First-principles data

Calculations on wurtzite CdS (P63mc) (+1% uniaxial strain along [0001]) with PET-OMat-S (machine-learned potential) yield an isotropic average of the lattice thermal conductivity tensor at room temperature of 15.36 W/(m K), a κL perpendicular to c at room temperature of 14.64 W/(m K), a κL,c(300 K) of 16.78 W/(m K) and an average lattice thermal conductivity of the isotopically pure crystal at room temperature of 16.05 W/(m K). When unstrained CdS (P63mc) is measured, the thermal conductivity is 0.16 W/(cm K) (283 K). When unstrained CdS (greenockite, P63mc) is measured, the thermal conductivity is 14 W/(m K) (in the basal plane). When unstrained CdS (wurtzite, P63mc) is measured, the thermal conductivity is 0.2 W/(cm K) (along c).

With PET-OMAD-S+D3(BJ) (machine-learned potential), we obtain for Cu2InGaSe4 (I-4) an isotropic average of the lattice thermal conductivity tensor at room temperature of 5.278 W/(m K), a κL perpendicular to c at room temperature of 5.324 W/(m K), a κL,c(300 K) of 5.186 W/(m K) and an average lattice thermal conductivity of the isotopically pure crystal at room temperature of 5.330 W/(m K).

With PET-MAD-S 1.6 (machine-learned potential), we obtain for MgGa2SiN4 (Pmm2) an isotropic average of the lattice thermal conductivity tensor at room temperature of 62.90 W/(m K) and an average lattice thermal conductivity of the isotopically pure crystal at room temperature of 67.11 W/(m K).

Calculations on skutterudite IrSb3 (-2.4% (111) biaxial strain) with PET-MAD-S 1.6 (machine-learned potential) yield an isotropic average of the lattice thermal conductivity tensor at room temperature of 14.87 W/(m K), a κL perpendicular to c at room temperature of 14.80 W/(m K), a κL,c(300 K) of 15.02 W/(m K) and an average lattice thermal conductivity of the isotopically pure crystal at room temperature of 14.99 W/(m K). Experiment gives unstrained IrSb3 (Im-3) a thermal conductivity of 16 W/(m K) (300 K). Experiment gives unstrained IrSb3 (skutterudite, Im-3) a thermal conductivity of 17.7 W/(m K) (polycrystal, 298 K, hot-pressed) and a thermal conductivity of 16 W/(m K) (298 K, lattice part).

Calculations on Al4P3Sb (I-42m) with PET-OMat-S (machine-learned potential) yield an isotropic average of the lattice thermal conductivity tensor at room temperature of 24.45 W/(m K), a κL perpendicular to c at room temperature of 26.34 W/(m K), a κL,c(300 K) of 20.66 W/(m K) and an average lattice thermal conductivity of the isotopically pure crystal at room temperature of 24.76 W/(m K).

Calculations on AlTe (R3m) (at 2 GPa) with PET-MAD-S 1.6+D3(BJ) (machine-learned potential) yield an isotropic average of the lattice thermal conductivity tensor at room temperature of 13.60 W/(m K), a κL perpendicular to c at room temperature of 18.78 W/(m K), a κL,c(300 K) of 3.249 W/(m K) and an average lattice thermal conductivity of the isotopically pure crystal at room temperature of 15.15 W/(m K).

With r²SCAN, we obtain for Al3In2P5 (R3m) (remark: doubtful) an isotropic average of the lattice thermal conductivity tensor at room temperature of 33.87 W/(m K), a κL,c(300 K) of 17.56 W/(m K) and an average lattice thermal conductivity of the isotopically pure crystal at room temperature of 33.97 W/(m K).

With r²SCAN, we obtain for ScGaAl2N4 (Cmmm) (at 16 GPa) an isotropic average of the lattice thermal conductivity tensor at room temperature of 27.27 W/(m K) and an average lattice thermal conductivity of the isotopically pure crystal at room temperature of 27.52 W/(m K).

Calculations on Al5N6Sc (P-4m2) (+0.8% (110) biaxial strain) with PET-MAD-S 1.6 (machine-learned potential) yield an isotropic average of the lattice thermal conductivity tensor at room temperature of 109.2 W/(m K), a κL perpendicular to c at room temperature of 133.7 W/(m K), a κL,c(300 K) of 60.22 W/(m K) and an average lattice thermal conductivity of the isotopically pure crystal at room temperature of 109.3 W/(m K).

Calculations on Ca2AuP (R3m) with r²SCAN (remark: doubtful) yield an isotropic average of the lattice thermal conductivity tensor at room temperature of 1.688 W/(m K) and a κL,c(300 K) of 1.465 W/(m K).

With r²SCAN, we obtain for HfO8Zr3 (I-42m) (remark: doubtful: two programs disagree under PBEsol) an isotropic average of the lattice thermal conductivity tensor at room temperature of 3.617 W/(m K) and an average lattice thermal conductivity of the isotopically pure crystal at room temperature of 3.622 W/(m K).

Calculations on Na8SSe3 (Pm-3m) with PET-OMat-S (machine-learned potential) yield an isotropic average of the lattice thermal conductivity tensor at room temperature of 2.655 W/(m K) and an average lattice thermal conductivity of the isotopically pure crystal at room temperature of 2.675 W/(m K).